When the (11-20) surface of AuCuSn2 [P-3m1] (8.6 Å film) is calculated with DFT (LDA), the work function φ is 4.58 eV.

When rhombohedral AgAu (11-20) [R-3m] (slab thickness = 5.9 Å) is calculated with PW91 (remark: doubtful: it includes the strain energy of another functional's geometry), the surface energy σ is 0.91 J/m2.

When TiSi2 (Fddd) is measured, the work function is 4 eV (approximate mid-value of reported values). We ran DFT (PBE) on the (001) surface of C54 TiSi2 [Fddd] (10.6 Å film) and found that its work function φ is 3.74 eV.

We ran rev-vdW-DF2 on rhombohedral Zn3HgCdS5 (11-20) [R3m] (slab thickness = 5.9 Å) and found that its ionization energy is 5.89 eV.

We ran DFT (PBE) on the point defect C_{N} in delta-HfN (1 out of 16) (remark: doubtful: it includes the strain energy of another functional's geometry) and found that its ΔE_sub is 1.29 eV.

When a neutral B interstitial in KIr4O8 [I4/m] (26-atom cell) is calculated with PW91, the D(E) averaged from about 0.4 eV below to about 0.4 eV above E_F is 0.464 states/eV per atom.

When orthorhombic Bi3NiPt2Lu3 (010) [Imm2] (slab thickness = 20.6 Å) is calculated with PET-OMat-S+D3(BJ) (machine-learned potential), the surface energy σ is 1.39 J/m2.

When monoclinic Mo3W (100) [C2/m] (slab thickness = 4.4 Å) is calculated with DFT (r2SCAN), the work function φ is 4.47 eV.

We ran SevenNet-l3i5 (machine-learned potential) on trigonal AlGa2N3 (11-20) [P3m1] (slab thickness = 9.5 Å) and found that its surface energy σ is 1.86 J/m2.

When tetragonal HfTa2ZrN2 [P4mm] is calculated with DFT (PBEsol), the D(E) averaged from about 0.4 eV below to about 0.4 eV above E_F is 0.551 states/eV per atom.

When tetragonal In2Co5TiN2 [I4/mmm] is calculated with DFT (PBEsol), the volume is 11.5 A^3/atom.

We ran DFT (LDA) on Mo (110) (slab thickness = 6.6 Å) and found that its mean nearest-neighbour distance is 2.629 Å, its film thickness t from the outermost nuclear positions is 4.239 Å and its shortest interatomic distance d_min is 2.629 Å.

When the (110) surface of GaP (F-43m) is measured, the electron affinity is 3.74 eV ((110) face, photoemission ionisation energy less the band gap). When GaP (110) (slab thickness = 7.8 Å) is calculated with r2SCAN+rVV10, the E_vac − E_CBM is 4.16 eV.

We ran DFT (LDA) on a two-dimensional crystal of rhombohedral AlGaO3 [R3m] (layer count 1) (remark: doubtful: the reference from which the result counts may be unsound) and found that its cleavage energy E_cl is 0.98 J/m2.

When a two-dimensional crystal of trigonal Ga2TeSe [P3m1] (4-layer slab) is calculated with PBE+D3(BJ), the harmonic average of the effective mass of holes over crystal directions is 1.583 mₑ.

We ran DFT (PBEsol) on trigonal AlInAsSb (11-20) [P3m1] (slab thickness = 10.8 Å) and found that its mean nearest-neighbour distance is 2.544 Å, its film thickness t from the outermost nuclear positions is 9.221 Å and its shortest interatomic distance d_min is 2.412 Å.

When orthorhombic GaInAs2 (100) [Pmn21] (slab thickness = 4.2 Å) is calculated with HSEsol, the E_vac − E_CBM is 3.45 eV.

We ran r2SCAN+D3(BJ) on the point defect V_{Zr}^{0} (next to 6 Se) in trigonal Zr3S2Se4 [P-3m1] (supercell of 36 atoms) and found that its mean radial displacement of the defect's first coordination shell (positive outward) is -0.066 Å and its maximum change in position of a host atom is 0.071 Å.

When tetragonal MoGeSi (110) [I4mm] (slab thickness = 4.6 Å) is calculated with DFT (PBE), the D(E) averaged from about 0.2 eV below to about 0.2 eV above E_F is 0.730 states/eV per atom.

When CdMgTe2 [P3m1] is calculated with MACE-MPA-0+D3(BJ) (machine-learned potential), the volume is 34.2 A^3/atom.

When trigonal In2PSb (11-20) [P3m1] (slab thickness = 17.8 Å) is calculated with DFT (PBEsol), the ionization energy is 4.57 eV.

We ran DFT (PBE) on tetragonal V2InYO8 [I-4] and found that its theoretical bandgap energy is 2.05 eV.

When a neutral O interstitial in SnSiO4 [Cmmm] (24-atom cell) is calculated with HSE06+D3(BJ), the theoretical widest DOS gap near the Fermi level E_F is 4.336 eV and the theoretical E_gap (HOMO-LUMO) is 4.336 eV.

Measurements on BPS4 (I222) find a = 5.25, b = 5.6, c = 9.04 Å (diffraction, on the paper's own axes). We ran PBE+D3(BJ) on BPS4 [I222] and found that its length of lattice vector a is 5.243 Å, its cell parameter along the b axis is 5.480 Å and its lattice parameter c is 8.791 Å.

When the point defect As_{S} (next to 3 Re) in hexagonal ReSnS4 [P-6m2] (1 out of 16) is calculated with DFT (r2SCAN), the D(E) averaged from about 0.4 eV below to about 0.4 eV above E_F is 0.284 states/eV per atom.

We ran HSE06@PBE on theta-Al2O3 (001) [C2/m] (slab thickness = 21.9 Å) and found that its ionization energy is 7.93 eV.

When a two-dimensional crystal of Mo2W2Se3STe4 is calculated with HSE06@PBE (remark: doubtful), the E_vac − E_CBM is 3.89 eV.

In the lab, BaO (Fm-3m) shows a band gap of 3.98 eV (NaCl structure, 2 K, direct, at X). We ran hybrid DFT (HSE06) on rock-salt BaO [Fm-3m] and found that its theoretical widest DOS gap near the Fermi level E_F is 3.350 eV and its theoretical E_gap (HOMO-LUMO) is 3.350 eV.

When Bi substituting for Sn (next to 3 S and 3 Se) in PbSn2SSe2 [P3m1] (25% Bi) is calculated with DFT (LDA), the theoretical E_gap (HOMO-LUMO) is 0.000 eV.

Experiment gives SiO2 (alpha, P3121) a formation enthalpy of -910.94 kJ/mol (298 K). We ran RPBE on orthorhombic SiO2 [Pna21] (remark: doubtful: it includes the strain energy of another functional's geometry) and found that its ΔH_f is -2.54 eV atom⁻¹.

When the point defect V_{Al}^{0} (8-fold site) in tetragonal Al5NiCo4 [P4/m] (30-atom host supercell, chemical potentials taken from the elemental phases) is calculated with DFT (PBE), the energy of formation is 3.02 eV.

When Zr substituting for Ca in CaPt5 [P6/mmm] (1 in 6) is calculated with DFT (PBE) (remark: doubtful: it includes the strain energy of another functional's geometry), the ΔE_sub is 0.28 eV.